HSE06@PBE gives Na3ClI2 [#164] ((0001) in-plane biaxial strain of +1.5%) a theoretical bandgap of 4.23 eV. GW (G0W0 from PBE) predicts that rutile titania [#136] has a theoretical bandgap of 3.15 eV. In experiments on it, the band gap is 3.03 eV (rutile). r2SCAN meta-GGA gives Zr2SiGe [Pmn21] (-3% biaxial strain in the (001) plane, other dimensions held) a theoretical bandgap of 0.00 eV. HSE06 hybrid DFT gives beta-gallium(II) sulfide a theoretical bandgap of 2.30 eV. In the lab, GaS (P63/mmc) shows a band gap of 2.5 eV. rVV10 predicts that SrCdO2 [#123] (keeping the CaCdO2 lattice) has a theoretical bandgap of 0.25 eV. DFT (PBE) gives Co2RuNi [#187] (remark: not the ground state) a theoretical bandgap of 0.00 eV. LAK predicts that In2GaAlO6 [P-6m2] has a theoretical bandgap of 2.77 eV. DFT-LDA gives WSTe [#8] (-2.4% [100] uniaxial strain) a theoretical bandgap of 0.76 eV. WC predicts that magnesium germanium nitride [#156] has a theoretical bandgap of 0.00 eV. As measured, MgGeN2 (Pna21) has a band gap of 4.28 eV (film, optical transmittance). GW (G0W0 from PBE) predicts that BaCaTi2O6 [#99] ((001) in-plane biaxial strain of -1.5%) has a theoretical bandgap of 3.39 eV. AM05 gives galena (lead(II) sulfide) a theoretical bandgap of 0.31 eV. In experiments on it, the band gap is 0.41 eV (powder, diffuse reflectance). WC predicts that HfTaNb2Si4 [Pmmm] (at 20 GPa) has a theoretical bandgap of 0.00 eV. GFN1-xTB (tight binding) predicts that GeSi3 [#115] ((100) in-plane biaxial strain of +2%) (remark: doubtful: the gap is so narrow that the bands may be crossed or inverted) has a theoretical bandgap of 0.07 eV. DFT (PBE) gives RbKRhF6 [#216] a theoretical bandgap of 0.00 eV. PBEsol+U gives CaMnF4 [#140] ((001) in-plane biaxial strain of -1.2%) a theoretical bandgap of 3.77 eV. LDA (VWN) gives CuNi [P-6m2] (at 2.5 GPa) a theoretical bandgap of 0.00 eV. HSE06@PBE predicts that a 2D sheet of arsenic(III) sulfide (-1% in-plane uniaxial strain perpendicular to the shortest lattice vector) has a theoretical bandgap of 2.81 eV. DFT (PBEsol) gives a 2D sheet of zirconium(IV) sulfide (+4.8% in-plane uniaxial strain perpendicular to the shortest lattice vector) a theoretical bandgap of 1.06 eV. WC predicts that TiNbMo2 [#44] ((001) in-plane biaxial strain of +2.4%) has a theoretical bandgap of 0.00 eV. SCAN gives Al2PAs [#160] (0.5 GPa) a theoretical bandgap of 1.71 eV. optB86b-vdW predicts that beta-InSe [P63/mmc] (+1.5% biaxial strain in the (0001) plane) (remark: doubtful: the gap is so narrow that the bands may be crossed or inverted) has a theoretical bandgap of 0.03 eV. Measurements on InSe (P63/mmc) find a band gap of 1.34 eV (as the energy of the lowest free exciton, at 17 K, by optical absorption, on a single crystal). DFT-LDA predicts that La3Ti2N3O4 [#119] (12 GPa) has a theoretical bandgap of 0.79 eV. GW (G0W0 from PBE) predicts that alpha-germanium monoselenide [#62] has a theoretical bandgap of 0.88 eV. Experimentally, GeSe (Pnma) has a band gap of 1.08 eV (powder, optical reflectance). HSE03 predicts that BaTiTe3 [#194] has a theoretical bandgap of 0.00 eV. DFT (PBE) gives GeSi2N4 [#11] a theoretical bandgap of 3.71 eV. DFT (PBEsol) gives iron monoboride [#62] (+0.5% [001] uniaxial strain) a theoretical bandgap of 0.00 eV. In experiments on unstrained FeB (Pnma), the band gap is 0 eV (a metal, no gap). MS2 gives carbon dioxide [#181] a theoretical bandgap of 7.11 eV. DFT-LDA predicts that GeBiSbS4 [#160] has a theoretical bandgap of 0.27 eV. DFT-LDA gives Ge2ScInS5 [#156] a theoretical bandgap of 0.00 eV. DFT (PBE) gives In3Ga2As5 [#8] a theoretical bandgap of 0.00 eV. DFT (PBEsol) predicts that ZrRh3 [#221] (keeping the VRh3 lattice) has a theoretical bandgap of 0.00 eV. GLLB-SC gives Pb2SSe [#123] a theoretical bandgap of 0.68 eV. Experiment gives PbS0.5Se0.5 (alloy, Fm-3m) a band gap of 0.33 eV (300 K).